Ca2Cu2AsSb (Amm2)
functional: optB88-vdW
density of states within about 0.4 eV of the Fermi level: 0.170 states/eV per atom

magnesium cadmium zinc telluride (Mg₂CdZn₃Te₆) (P3m1), under biaxial strain of +2.4% in the (0001) plane
functional: r²SCAN
lowest optical phonon at the zone centre (negative if imaginary): 22.61 cm⁻¹
mean electronic relative permittivity: 6.779
long-wavelength refractive index (mean over directions): 2.604

platinum digermanide (PtGe₂) (Pnnm), +3.6% [001] uniaxial strain
functional: PBEsol
lowest optical phonon at the zone centre (negative if imaginary): 73.90 cm⁻¹

AuGaSTe (Cc)
functional: MACE-MPA-0+D3(BJ) (machine-learned potential)
volume: 24.9 Å³ per atom

Cu2InAuSn2 (P-4m2)
functional: mBEEF
density of states within about 0.4 eV of the Fermi level: 0.310 states/eV per atom
energy of mixing from CuInSn and CuAuSn in the P42/mmc structure: -4.135 meV/atom

ordered Sr₀.₂₅Ba₀.₇₅S (R-3m), in the SrPb₃S₄ lattice
functional: r²SCAN
mean distance to the nearest neighbour: 2.985 Å
mean distance from the Ba site to its 6 nearest neighbours: 3.031 Å

ordered Ga₀.₈Al₀.₂P₀.₈Sb₀.₂ (Imm2), under biaxial strain of -1% in the (001) plane
functional: LDA
volume: 21.0 Å³ per atom

ordered CaZn₂Al₁.₅Ga₀.₅ (C222)
functional: PBEsol
mean distance from Ga to its 8 nearest neighbours: 2.727 Å

titanium gold silicide (TiAuSi₂) (P4/mmm), in the TiAuAl₂ lattice
functional: HSE06
calculated band gap: 0.00 eV

barium gallate (BaGa₂O₄) (C2)
functional: PBEsol
formation energy: -2.27 eV per atom

magnesium sulphate (MgSO₄) (Cmcm), external pressure of 7.5 GPa
functional: PBEsol
bulk modulus: 107 GPa
experiment: MgSO4 (Cmcm): bulk modulus = 64.11 GPa (neutron powder diffraction to 6.4 GPa at room temperature)

ordered Al₀.₅In₀.₅Sc (P4/mmm)
functional: r²SCAN
remark: doubtful: differences from other cells or methods may come from unequal k-meshes, smearings or other settings
lowest optical phonon at the zone centre (negative if imaginary): 130.0 cm⁻¹